Relaxed structures from a DFT study of interstitial W in LaAlO3 (R-3c)

They can include metastable forms and reference structures, such as a clean host or a free molecule. Learned potentials proposed many of the starting structures, and made any amorphous part.

A periodic cell (Al16La16O48W, charge +2, net moment 2 μB), relaxed in HSE06:
81
Lattice="-5.3688 3.0997 8.7405 -5.3688 -3.0997 -8.7405 0 -6.1993 8.7405" pbc="T T T"
La -5.36 -3.105 -5.469
Al -8.038 -1.57 -4.376
O -5.27 -4.593 -3.364
O -4.089 -2.167 -3.276
O -6.795 -2.367 -3.212
Al -5.431 -3.136 -2.287
La -2.193 -1.238 -1.509
O -3.951 -3.888 -1.195
La -5.368 -6.193 -1.085
O -6.646 -4.039 -1.095
La -8.079 -1.564 -1.091
O -5.51 -1.58 -1.058
W -4.027 -2.326 -0.002
O -5.269 -7.688 1.008
O -8.12 -3.043 1.02
O -4.117 -5.289 1.118
O -2.544 -3.073 1.055
O -6.79 -0.63 1.114
O -1.408 -0.615 1.091
O -6.863 -5.539 1.188
O -9.478 -0.782 1.18
O -4.103 -0.764 1.192
La -5.864 -3.415 1.506
Al -5.366 -6.278 2.209
Al -8.119 -1.505 2.207
Al -2.624 -1.516 2.284
O -3.951 -6.933 3.206
O -1.259 -2.285 3.209
O -6.627 -7.177 3.266
La -2.699 -4.65 3.265
O -9.353 -2.471 3.272
O -3.965 -2.486 3.273
O -6.721 -2.241 3.339
O -8.183 -0.043 3.338
La -5.382 -0.006 3.296
O -5.507 -4.757 3.431
La -8.172 -4.695 3.356
O -2.785 -0.059 3.362
Al -0.016 -3.083 4.373
Al -5.363 -3.098 4.452
O -2.548 -6.095 5.307
O -7.965 -6.137 5.374
La -8.04 -1.547 5.443
O -5.24 -1.51 5.399
O -6.702 0.689 5.399
La -5.355 -6.204 5.473
O -9.471 -3.927 5.519
O -4.103 -3.919 5.532
O -6.782 -3.709 5.522
O -1.428 -3.674 5.471
La -2.696 -1.545 5.467
O -4.071 0.919 5.466
Al -2.688 -4.573 6.529
Al -5.304 -0.048 6.531
Al -8.039 -4.643 6.573
O -1.191 -5.313 7.55
O -9.283 -5.572 7.645
O -3.938 -5.562 7.62
O -6.632 -5.379 7.576
La -5.361 -3.098 7.64
O -6.633 -0.921 7.624
O -3.945 -0.771 7.558
O -8.156 -3.168 7.731
O -2.785 -3.164 7.729
O -5.303 1.49 7.718
Al -5.423 -6.088 8.733
Al -8 -1.664 8.745
Al -2.751 -1.591 8.708
Al -10.672 -6.161 8.77
O -5.268 -4.584 9.747
La -8.063 -4.653 9.838
La -2.686 -4.659 9.824
O -4.139 -2.181 9.833
La -5.343 0.009 9.829
O -6.791 -2.373 9.902
Al -5.384 -3.109 10.905
O -6.641 -4.044 11.956
O -3.952 -3.825 11.959
O -5.458 -1.615 12.104
Al -8.06 -4.654 13.025
La -5.251 -3.057 14.12

A periodic cell (Al16La16O48W, charge +1, net moment 3 μB), relaxed in HSE06 with forces of up to 0.11 eV/Å left:
81
Lattice="-5.3688 3.0997 8.7405 -5.3688 -3.0997 -8.7405 0 -6.1993 8.7405" pbc="T T T"
La -5.372 -3.111 -5.459
Al -8.034 -1.573 -4.377
O -5.287 -4.587 -3.369
O -4.083 -2.166 -3.281
O -6.796 -2.387 -3.221
Al -5.409 -3.123 -2.25
La -2.205 -1.248 -1.495
O -3.95 -3.955 -1.234
La -5.359 -6.177 -1.078
O -6.648 -4.034 -1.081
La -8.058 -1.563 -1.094
O -5.556 -1.536 -1.109
W -4.027 -2.326 -0.002
O -5.273 -7.688 1.008
O -8.124 -3.043 1.022
O -4.126 -5.296 1.119
O -2.498 -3.117 1.106
O -6.802 -0.637 1.113
O -1.406 -0.618 1.078
O -6.871 -5.538 1.196
O -9.488 -0.79 1.185
O -4.104 -0.697 1.231
La -5.85 -3.405 1.493
Al -5.369 -6.278 2.21
Al -8.123 -1.506 2.209
Al -2.646 -1.53 2.247
O -3.945 -6.927 3.203
La -2.699 -4.638 3.247
O -1.258 -2.266 3.218
O -6.622 -7.177 3.272
O -9.35 -2.474 3.28
O -3.971 -2.486 3.278
O -6.72 -2.238 3.337
O -8.185 -0.043 3.339
La -5.374 -0.016 3.285
O -5.506 -4.756 3.432
La -8.163 -4.692 3.353
O -2.767 -0.066 3.366
Al -0.02 -3.079 4.374
Al -5.365 -3.098 4.453
O -2.548 -6.096 5.306
O -7.963 -6.137 5.375
O -5.238 -1.51 5.399
O -6.703 0.686 5.401
La -5.356 -6.214 5.49
O -9.478 -3.927 5.528
O -4.11 -3.925 5.534
O -6.79 -3.705 5.517
O -1.433 -3.674 5.466
La -8.049 -1.537 5.453
La -2.683 -1.54 5.456
O -4.073 0.921 5.458
Al -2.686 -4.574 6.528
Al -5.3 -0.047 6.529
Al -8.036 -4.641 6.578
O -1.183 -5.314 7.541
O -3.928 -5.555 7.619
O -6.624 -5.356 7.582
La -5.37 -3.104 7.649
O -6.621 -0.916 7.625
O -3.935 -0.763 7.553
O -9.275 -5.576 7.651
O -8.141 -3.174 7.742
O -2.782 -3.163 7.73
O -5.299 1.49 7.715
Al -5.406 -6.125 8.734
Al -8.017 -1.627 8.744
Al -2.752 -1.591 8.71
Al -10.671 -6.161 8.768
O -5.282 -4.578 9.736
La -2.695 -4.675 9.816
La -8.054 -4.647 9.829
O -4.147 -2.177 9.827
La -5.365 0.01 9.831
O -6.799 -2.395 9.896
Al -5.387 -3.111 10.9
O -6.633 -4.048 11.961
O -3.945 -3.825 11.95
O -5.461 -1.615 12.103
Al -8.058 -4.654 13.025
La -5.26 -3.06 14.125

A periodic cell (Al16La16O48W), relaxed in HSE06 with forces of up to 0.13 eV/Å left:
81
Lattice="-5.3688 3.0997 8.7405 -5.3688 -3.0997 -8.7405 0 -6.1993 8.7405" pbc="T T T"
La -5.364 -3.103 -5.467
Al -8.042 -1.561 -4.376
O -5.294 -4.599 -3.369
O -4.103 -2.194 -3.315
O -6.803 -2.385 -3.226
Al -5.42 -3.131 -2.27
La -2.3 -1.312 -1.419
O -3.961 -3.974 -1.243
La -5.363 -6.175 -1.081
O -6.665 -4.027 -1.11
La -8.06 -1.565 -1.081
O -5.546 -1.522 -1.137
W -4.028 -2.327 -0.001
O -5.279 -7.702 1.02
O -8.126 -3.042 1.019
O -4.096 -5.348 1.109
O -2.508 -3.13 1.134
O -6.799 -0.633 1.099
O -1.39 -0.624 1.107
O -6.85 -5.543 1.172
O -9.48 -0.787 1.183
O -4.094 -0.678 1.239
La -5.753 -3.339 1.419
Al -5.367 -6.263 2.204
Al -8.106 -1.517 2.201
Al -2.634 -1.521 2.267
O -3.946 -6.94 3.2
O -1.251 -2.267 3.223
O -6.621 -7.157 3.278
La -8.111 -4.673 3.32
La -2.705 -4.639 3.257
O -9.34 -2.47 3.282
O -3.951 -2.458 3.313
O -6.711 -2.224 3.341
O -8.174 -0.035 3.319
La -5.377 -0.018 3.279
O -5.466 -4.75 3.422
O -2.76 -0.053 3.366
Al -5.367 -3.097 4.437
Al -0.012 -3.091 4.373
O -2.588 -6.101 5.316
O -7.968 -6.142 5.381
O -5.249 -1.518 5.419
O -6.712 0.671 5.396
La -5.35 -6.209 5.482
O -9.482 -3.934 5.528
O -4.109 -3.912 5.537
O -6.791 -3.722 5.497
O -1.433 -3.695 5.46
La -2.69 -1.553 5.463
La -8.047 -1.536 5.456
O -4.082 0.915 5.455
Al -2.687 -4.589 6.534
Al -5.317 -0.036 6.536
Al -8.045 -4.646 6.567
O -3.958 -5.505 7.629
O -6.634 -5.356 7.583
O -1.204 -5.308 7.565
La -5.363 -3.102 7.643
O -6.623 -0.92 7.638
O -3.943 -0.765 7.555
O -9.286 -5.568 7.655
O -8.13 -3.173 7.726
O -2.776 -3.149 7.718
O -5.297 1.49 7.718
Al -5.411 -6.105 8.732
Al -8.013 -1.646 8.746
Al -2.738 -1.578 8.717
Al -10.685 -6.174 8.761
La -8.059 -4.653 9.834
La -2.692 -4.678 9.816
O -5.293 -4.579 9.752
O -4.137 -2.183 9.824
La -5.364 0.016 9.819
O -6.789 -2.395 9.895
Al -5.378 -3.106 10.911
O -6.633 -4.03 11.98
O -3.941 -3.818 11.95
O -5.455 -1.61 12.097
Al -8.056 -4.655 13.041
La -5.311 -3.078 14.16

A periodic cell (Al16La16O48W, charge -1, net moment 1 μB), relaxed in HSE06 with forces of up to 0.17 eV/Å left:
81
Lattice="-5.3688 3.0997 8.7405 -5.3688 -3.0997 -8.7405 0 -6.1993 8.7405" pbc="T T T"
La -5.375 -3.111 -5.458
Al -8.039 -1.564 -4.377
O -5.311 -4.593 -3.374
O -4.099 -2.2 -3.319
O -6.803 -2.396 -3.234
Al -5.397 -3.116 -2.23
La -2.317 -1.323 -1.41
O -3.964 -4.037 -1.274
O -5.591 -1.48 -1.186
La -5.359 -6.167 -1.068
O -6.668 -4.023 -1.104
La -8.05 -1.571 -1.086
W -4.026 -2.325 -0.002
O -5.285 -7.703 1.018
O -8.129 -3.04 1.018
O -4.098 -5.358 1.108
O -6.805 -0.639 1.098
O -1.387 -0.629 1.101
O -6.854 -5.542 1.177
O -2.463 -3.172 1.182
O -9.484 -0.79 1.185
O -4.09 -0.615 1.271
La -5.737 -3.33 1.406
Al -5.366 -6.262 2.202
Al -8.107 -1.516 2.202
Al -2.658 -1.537 2.227
O -3.944 -6.941 3.199
La -2.71 -4.639 3.244
O -1.251 -2.257 3.23
O -6.619 -7.153 3.279
La -8.097 -4.665 3.309
O -9.338 -2.471 3.288
O -3.955 -2.453 3.317
O -6.71 -2.222 3.34
O -8.173 -0.035 3.318
La -5.375 -0.024 3.283
O -5.462 -4.751 3.425
O -2.744 -0.059 3.37
Al -5.365 -3.095 4.437
Al -0.015 -3.089 4.374
O -2.592 -6.101 5.313
O -7.966 -6.14 5.379
O -5.25 -1.518 5.419
O -6.713 0.67 5.397
O -4.085 0.918 5.449
La -5.344 -6.214 5.492
O -9.487 -3.931 5.536
O -4.11 -3.91 5.539
O -6.794 -3.721 5.493
O -1.436 -3.698 5.458
La -8.048 -1.528 5.455
La -2.68 -1.54 5.456
Al -2.688 -4.589 6.535
Al -5.316 -0.037 6.536
Al -8.043 -4.645 6.569
O -3.956 -5.493 7.629
O -6.633 -5.341 7.59
O -1.2 -5.31 7.56
O -6.619 -0.913 7.639
O -3.939 -0.763 7.552
O -9.283 -5.569 7.657
O -8.114 -3.179 7.734
La -5.369 -3.111 7.652
O -2.769 -3.149 7.72
O -5.295 1.487 7.72
Al -5.392 -6.144 8.732
Al -8.031 -1.608 8.746
Al -2.737 -1.578 8.717
Al -10.686 -6.174 8.761
O -5.309 -4.573 9.743
La -2.694 -4.684 9.807
La -8.055 -4.639 9.827
O -4.139 -2.183 9.822
La -5.373 0.017 9.822
O -6.79 -2.411 9.888
Al -5.38 -3.107 10.909
O -3.936 -3.821 11.942
O -6.629 -4.031 11.985
O -5.458 -1.612 12.099
Al -8.058 -4.657 13.041
La -5.327 -3.087 14.169

A periodic cell (Al16La16O48W, charge -2), relaxed in HSE06 with forces of up to 0.12 eV/Å left:
81
Lattice="-5.3688 3.0997 8.7405 -5.3688 -3.0997 -8.7405 0 -6.1993 8.7405" pbc="T T T"
La -5.394 -3.118 -5.443
Al -8.038 -1.566 -4.376
O -5.32 -4.59 -3.376
O -4.098 -2.201 -3.323
O -6.8 -2.406 -3.238
Al -5.362 -3.098 -2.177
La -2.337 -1.337 -1.394
O -3.955 -4.103 -1.307
O -5.633 -1.437 -1.22
La -5.35 -6.161 -1.072
O -6.67 -4.022 -1.104
La -8.042 -1.568 -1.086
W -4.024 -2.324 -0.004
O -5.291 -7.705 1.018
O -8.129 -3.041 1.02
O -4.097 -5.375 1.11
O -6.81 -0.64 1.1
O -1.384 -0.631 1.1
O -6.852 -5.542 1.177
O -2.421 -3.215 1.217
O -9.488 -0.794 1.186
O -4.098 -0.548 1.303
La -5.716 -3.316 1.39
Al -5.365 -6.265 2.201
Al -2.692 -1.554 2.175
Al -8.106 -1.514 2.2
O -3.944 -6.941 3.201
La -2.704 -4.635 3.239
O -1.255 -2.246 3.236
O -6.62 -7.147 3.282
La -8.084 -4.66 3.302
O -9.338 -2.471 3.287
O -3.957 -2.451 3.32
O -6.71 -2.221 3.341
O -8.174 -0.037 3.319
La -5.369 -0.022 3.277
O -5.456 -4.75 3.422
O -2.734 -0.062 3.372
Al -5.362 -3.093 4.436
Al -0.017 -3.086 4.373
O -2.598 -6.102 5.315
O -7.965 -6.143 5.383
O -5.25 -1.517 5.419
La -2.661 -1.534 5.44
O -6.714 0.668 5.397
O -4.086 0.918 5.449
La -5.351 -6.216 5.497
O -9.487 -3.932 5.535
O -4.11 -3.91 5.537
O -6.793 -3.726 5.487
O -1.433 -3.704 5.457
La -8.054 -1.532 5.461
Al -2.69 -4.587 6.536
Al -5.317 -0.039 6.538
Al -8.042 -4.645 6.572
O -3.958 -5.477 7.627
O -6.633 -5.326 7.599
O -1.204 -5.31 7.562
O -6.613 -0.912 7.638
O -3.935 -0.758 7.552
O -9.288 -5.57 7.656
O -8.103 -3.187 7.74
La -5.384 -3.118 7.664
O -2.764 -3.147 7.72
O -5.295 1.488 7.717
Al -5.37 -6.182 8.734
Al -8.053 -1.57 8.744
Al -2.734 -1.576 8.715
Al -10.69 -6.176 8.763
O -5.32 -4.564 9.737
La -2.703 -4.69 9.811
La -8.04 -4.632 9.813
O -4.136 -2.182 9.822
La -5.382 0.014 9.823
O -6.79 -2.427 9.879
Al -5.381 -3.107 10.906
O -3.936 -3.82 11.943
O -6.629 -4.027 11.991
O -5.459 -1.61 12.095
Al -8.061 -4.659 13.042
La -5.34 -3.093 14.177

A periodic cell (Al16La16O48W, charge +4), relaxed in HSE06 with forces of up to 0.12 eV/Å left:
81
Lattice="-5.3688 3.0997 8.7405 -5.3688 -3.0997 -8.7405 0 -6.1993 8.7405" pbc="T T T"
La -5.358 -3.134 -5.474
O -5.203 -4.551 -3.358
O -4.064 -2.173 -3.265
O -6.783 -2.462 -3.209
Al -5.402 -3.027 -2.189
Al -4.196 -5.263 -2.141
O -3.93 -3.82 -1.219
O -6.606 -4.148 -1.097
La -8.007 -1.653 -1.084
La -2.667 -1.581 -1.08
O -5.452 -1.698 -0.964
La -5.828 -6.557 -0.705
Al -5.349 -0.085 0.004
Al -2.66 -4.646 0.071
O -7.918 -3.115 1.025
O -2.562 -3.081 1.001
O -5.263 -7.827 1.106
La -5.365 -3.145 1.108
O -9.445 -0.899 1.134
O -6.776 -0.666 1.102
O -6.839 -5.577 1.217
O -4.146 -5.264 1.156
O -4.083 -0.868 1.173
O -1.408 -0.704 1.156
Al -8.044 -1.613 2.133
Al -2.667 -1.626 2.203
Al -5.366 -6.231 2.278
O -3.929 -6.935 3.219
La -8.066 -4.733 3.219
O -6.594 -2.294 3.219
O -1.255 -2.318 3.24
La -5.267 0.009 3.2
O -6.62 -7.214 3.287
La -2.671 -4.694 3.276
O -3.914 -2.575 3.251
O -9.287 -2.534 3.278
O -8.116 -0.031 3.287
O -5.533 -4.751 3.423
O -2.794 -0.115 3.368
Al -5.284 -3.149 4.337
Al -0.05 -3.14 4.323
Al -2.69 -7.715 4.359
Al -2.655 1.474 4.395
La -7.61 -1.333 5.14
O -5.237 -1.497 5.334
O -7.829 -6.271 5.408
O -2.565 -6.152 5.364
La -5.329 -6.267 5.467
O -6.837 -3.68 5.531
O -1.458 -3.727 5.527
La -2.674 -1.592 5.476
O -6.71 0.772 5.494
O -4.063 0.915 5.527
O -4.158 -3.955 5.571
O -9.623 -3.693 5.688
Al -2.751 -4.724 6.537
W -8.075 -4.665 6.574
Al -5.297 -0.028 6.594
O -6.572 -5.553 7.549
O -3.955 -5.672 7.627
O -9.359 -5.601 7.631
O -1.313 -5.537 7.63
O -6.628 -1.013 7.588
O -3.928 -0.816 7.59
La -5.284 -3.131 7.725
O -8.458 -3.019 7.709
O -2.823 -3.269 7.808
O -5.449 1.415 7.759
Al -2.708 -1.582 8.77
Al -5.389 2.939 8.806
O -5.263 -4.646 9.764
La -8.022 -4.709 9.932
O -6.804 -2.454 9.866
O -4.128 -2.187 9.876
La -5.363 -0.032 9.851
La -2.774 -4.802 9.951
Al -5.372 -3.131 10.936
O -6.628 -4.046 11.995
O -3.947 -3.878 11.98
O -5.442 -1.661 12.155
La -5.431 -3.212 14.164

A periodic cell (Al16La16O48W, net moment 2 μB), relaxed in HSE06 with forces of up to 0.25 eV/Å left:
81
Lattice="-5.3688 3.0997 8.7405 -5.3688 -3.0997 -8.7405 0 -6.1993 8.7405" pbc="T T T"
La -5.372 -3.112 -5.454
O -5.285 -4.599 -3.347
O -4.103 -2.184 -3.317
O -6.813 -2.416 -3.236
Al -5.407 -3.107 -2.236
La -2.27 -1.284 -1.441
O -3.938 -3.96 -1.24
O -5.593 -1.478 -1.18
La -5.361 -6.174 -1.081
O -6.646 -4.024 -1.078
La -8.05 -1.57 -1.086
W -4.028 -2.326 -0.001
O -5.291 -7.698 1.014
O -8.128 -3.045 1.027
O -4.122 -5.332 1.1
O -6.816 -0.639 1.088
O -1.408 -0.628 1.076
O -6.868 -5.536 1.198
O -2.462 -3.174 1.177
O -9.498 -0.794 1.196
O -4.116 -0.693 1.237
La -5.784 -3.368 1.438
Al -5.367 -6.271 2.206
Al -8.115 -1.512 2.203
Al -2.648 -1.545 2.233
O -3.934 -6.935 3.188
La -2.709 -4.64 3.245
O -1.242 -2.237 3.233
O -6.612 -7.165 3.286
La -8.127 -4.678 3.336
O -9.331 -2.471 3.301
O -3.951 -2.468 3.314
O -6.701 -2.224 3.325
O -2.769 -0.053 3.344
O -8.17 -0.038 3.325
La -5.377 -0.019 3.281
O -5.476 -4.752 3.426
Al -5.365 -3.097 4.444
Al -0.017 -3.082 4.376
Al -2.669 1.53 4.361
O -2.578 -6.099 5.311
O -7.96 -6.149 5.391
O -5.254 -1.515 5.412
O -6.721 0.671 5.412
O -4.092 0.918 5.437
La -5.346 -6.212 5.493
O -9.492 -3.948 5.53
O -4.12 -3.917 5.549
O -6.806 -3.712 5.487
O -1.442 -3.686 5.451
La -8.047 -1.534 5.456
La -2.682 -1.542 5.452
Al -2.687 -4.58 6.531
Al -5.309 -0.041 6.534
Al -8.042 -4.641 6.574
O -1.186 -5.315 7.539
O -3.925 -0.759 7.542
O -3.931 -5.52 7.638
O -6.622 -5.316 7.59
O -6.607 -0.914 7.649
O -9.271 -5.569 7.669
O -8.141 -3.159 7.721
O -2.763 -3.154 7.724
La -5.367 -3.105 7.654
O -5.295 1.493 7.711
Al -5.406 -6.135 8.723
Al -2.744 -1.582 8.714
Al -10.679 -6.17 8.764
Al -8.017 -1.617 8.755
La -2.695 -4.677 9.818
La -8.056 -4.649 9.824
O -5.282 -4.592 9.757
O -4.152 -2.183 9.809
La -5.373 0.018 9.823
O -6.801 -2.436 9.888
Al -5.381 -3.111 10.904
O -3.931 -3.804 11.948
O -6.617 -4.039 11.99
O -5.463 -1.603 12.086
Al -8.058 -4.655 13.034
La -5.297 -3.073 14.143

A periodic cell (Al16La16O48W, charge +1, net moment 1 μB), relaxed in HSE06 with forces of up to 0.13 eV/Å left:
81
Lattice="-5.3688 3.0997 8.7405 -5.3688 -3.0997 -8.7405 0 -6.1993 8.7405" pbc="T T T"
La -5.361 -3.104 -5.475
Al -8.036 -1.564 -4.372
O -5.303 -4.584 -3.399
O -4.088 -2.18 -3.281
O -6.786 -2.347 -3.197
Al -5.416 -3.149 -2.277
La -2.249 -1.273 -1.465
O -3.969 -3.983 -1.235
La -5.365 -6.184 -1.074
O -6.663 -4.041 -1.113
La -8.067 -1.562 -1.093
O -5.509 -1.577 -1.055
W -4.028 -2.327 -0.001
O -5.268 -7.689 1.007
O -8.113 -3.035 1.009
O -4.103 -5.314 1.123
O -2.546 -3.075 1.052
O -6.788 -0.625 1.121
O -1.392 -0.611 1.11
O -6.857 -5.539 1.18
O -9.473 -0.782 1.176
O -4.086 -0.67 1.232
La -5.804 -3.38 1.461
Al -5.367 -6.271 2.205
Al -8.113 -1.511 2.206
Al -2.638 -1.503 2.274
O -3.954 -6.938 3.211
O -1.268 -2.305 3.194
O -6.625 -7.17 3.267
La -8.149 -4.688 3.338
La -2.698 -4.643 3.258
O -9.355 -2.478 3.263
O -3.966 -2.473 3.279
O -6.723 -2.241 3.342
O -8.183 -0.045 3.338
La -5.377 -0.016 3.291
O -5.492 -4.753 3.426
O -2.751 -0.068 3.396
Al -5.365 -3.096 4.444
Al -0.018 -3.089 4.369
O -2.563 -6.098 5.311
O -7.974 -6.125 5.358
La -8.045 -1.536 5.448
O -5.24 -1.508 5.399
O -6.699 0.688 5.395
La -5.356 -6.21 5.478
O -9.473 -3.908 5.534
O -4.1 -3.913 5.527
O -6.778 -3.712 5.522
O -1.43 -3.681 5.47
La -2.694 -1.547 5.472
O -4.068 0.925 5.475
Al -2.687 -4.581 6.532
Al -5.311 -0.042 6.531
Al -8.039 -4.649 6.569
O -9.288 -5.581 7.638
O -3.952 -5.537 7.615
O -6.632 -5.405 7.567
O -1.197 -5.312 7.557
La -5.36 -3.101 7.634
O -6.635 -0.927 7.617
O -3.951 -0.772 7.562
O -2.787 -3.163 7.73
O -5.31 1.482 7.729
O -8.121 -3.199 7.753
Al -5.407 -6.092 8.747
Al -8.016 -1.66 8.731
Al -2.744 -1.587 8.712
Al -10.679 -6.165 8.766
O -5.302 -4.553 9.725
La -2.688 -4.668 9.812
La -8.064 -4.649 9.844
O -4.135 -2.171 9.84
La -5.357 0.008 9.829
O -6.79 -2.347 9.91
Al -5.384 -3.103 10.909
O -3.95 -3.844 11.944
O -6.646 -4.041 11.955
O -5.449 -1.627 12.12
Al -8.058 -4.656 13.034
La -5.274 -3.065 14.141

A periodic cell (Al16La16O48W, charge +6), relaxed in DD-RSH-CAM with forces of up to 0.10 eV/Å left:
81
Lattice="-5.3688 3.0997 8.7405 -5.3688 -3.0997 -8.7405 0 -6.1993 8.7405" pbc="T T T"
La -5.369 -3.156 -5.469
O -5.24 -4.647 -3.273
O -6.753 -2.36 -3.223
O -4.029 -2.263 -3.24
Al -4.114 -5.331 -2.163
Al -5.421 -3.045 -2.172
O -4.001 -3.934 -1.165
O -6.689 -4.048 -1.1
La -2.667 -1.595 -1.064
La -8.047 -1.766 -1.02
O -5.47 -1.626 -1.015
La -5.838 -6.519 -0.726
Al -5.32 -0.089 0.046
O -2.593 -3.102 1.013
O -5.311 -7.819 1.105
La -5.341 -3.16 1.118
O -7.961 -3.121 1.05
O -9.424 -0.856 1.113
O -6.759 -0.687 1.083
O -6.799 -5.535 1.178
O -4.091 -5.351 1.153
O -4.051 -0.861 1.152
O -1.383 -0.75 1.176
Al -8.048 -1.591 2.129
Al -2.665 -1.636 2.204
Al -5.376 -6.238 2.274
La -8.065 -4.678 3.121
O -3.934 -2.542 3.233
O -6.613 -2.323 3.226
La -5.26 0.008 3.191
O -6.669 -7.151 3.305
O -3.986 -6.983 3.276
La -2.665 -4.687 3.274
O -9.324 -2.469 3.27
O -1.286 -2.348 3.277
O -8.08 -0.024 3.278
O -5.489 -4.746 3.396
O -2.77 -0.123 3.362
Al -5.258 -3.157 4.321
Al -2.685 -7.744 4.37
Al -2.674 1.439 4.358
La -7.582 -1.33 5.127
O -5.24 -1.508 5.345
La -5.222 -6.309 5.411
O -2.629 -6.193 5.403
O -8.024 -6.09 5.37
O -4.099 -3.934 5.53
O -6.796 -3.751 5.546
O -1.385 -3.812 5.548
La -2.672 -1.625 5.461
O -6.679 0.777 5.464
O -4.021 0.912 5.548
O -9.465 -3.739 5.616
Al -2.754 -4.728 6.548
W -8.017 -4.741 6.567
Al -5.301 -0.007 6.59
O -4.036 -5.617 7.606
O -9.362 -5.541 7.597
O -8.328 -3.083 7.647
O -6.668 -0.958 7.575
O -3.973 -0.82 7.62
O -1.354 -5.527 7.675
O -6.71 -5.339 7.657
La -5.239 -3.057 7.733
O -5.438 1.445 7.744
O -2.795 -3.24 7.784
Al -8.016 -1.558 8.82
Al -2.712 -1.579 8.767
Al -5.411 2.947 8.82
O -5.276 -4.664 9.786
O -6.763 -2.43 9.845
O -4.095 -2.226 9.871
La -5.384 -0.025 9.861
La -2.766 -4.798 9.953
La -8.049 -4.698 10.009
Al -5.368 -3.133 10.936
O -6.67 -3.994 12
O -3.974 -3.913 11.995
O -5.408 -1.648 12.131
Al -5.412 -0.056 13.058
La -5.492 -3.224 14.149

A periodic cell (Al16La16O48W, charge +5, net moment 1 μB), relaxed in DD-RSH-CAM:
81
Lattice="-5.3688 3.0997 8.7405 -5.3688 -3.0997 -8.7405 0 -6.1993 8.7405" pbc="T T T"
La -5.367 -3.142 -5.468
O -5.221 -4.621 -3.291
O -6.756 -2.412 -3.221
O -4.04 -2.23 -3.246
Al -4.124 -5.323 -2.159
Al -5.411 -3.052 -2.175
O -3.982 -3.907 -1.185
O -6.671 -4.081 -1.097
La -2.671 -1.587 -1.07
La -8.027 -1.715 -1.048
O -5.454 -1.668 -0.993
La -5.84 -6.519 -0.725
Al -5.344 -0.081 0.016
O -7.949 -3.114 1.039
O -2.584 -3.091 1.006
O -5.289 -7.814 1.094
La -5.353 -3.15 1.114
O -9.43 -0.866 1.118
O -6.763 -0.683 1.096
O -6.814 -5.546 1.192
O -4.112 -5.312 1.16
O -4.066 -0.859 1.16
O -1.39 -0.729 1.17
Al -8.049 -1.601 2.129
Al -2.667 -1.631 2.204
Al -5.369 -6.237 2.275
La -8.067 -4.707 3.163
O -3.929 -2.555 3.241
O -6.608 -2.314 3.224
La -5.257 0.012 3.191
O -6.646 -7.186 3.285
O -3.967 -6.965 3.255
La -2.671 -4.692 3.276
O -9.314 -2.491 3.266
O -1.275 -2.333 3.266
O -8.095 -0.025 3.281
O -5.509 -4.753 3.412
O -2.781 -0.116 3.367
Al -5.272 -3.158 4.331
Al -2.692 -7.727 4.367
Al -2.662 1.471 4.383
La -7.587 -1.326 5.129
O -5.241 -1.501 5.339
La -5.285 -6.292 5.443
O -7.93 -6.185 5.363
O -2.604 -6.174 5.386
O -1.418 -3.775 5.542
O -6.815 -3.718 5.539
La -2.676 -1.607 5.467
O -6.69 0.78 5.474
O -4.035 0.907 5.543
O -4.128 -3.945 5.55
O -9.528 -3.726 5.626
Al -2.754 -4.728 6.542
W -8.044 -4.707 6.569
Al -5.299 -0.014 6.595
O -9.362 -5.563 7.606
O -3.993 -5.646 7.615
O -6.629 -5.443 7.62
O -6.654 -0.972 7.58
O -3.962 -0.816 7.612
O -1.334 -5.523 7.657
O -8.361 -3.054 7.682
La -5.261 -3.091 7.731
O -5.441 1.438 7.749
O -2.809 -3.252 7.798
Al -8.021 -1.555 8.819
Al -2.717 -1.573 8.77
Al -5.4 2.951 8.811
O -5.269 -4.654 9.781
O -6.778 -2.433 9.858
O -4.109 -2.207 9.876
La -5.377 -0.024 9.857
La -2.769 -4.803 9.953
La -8.032 -4.71 9.979
Al -5.371 -3.13 10.937
O -6.657 -4.013 11.996
O -3.968 -3.903 11.984
O -5.427 -1.653 12.141
Al -5.415 -0.052 13.061
La -5.463 -3.225 14.153
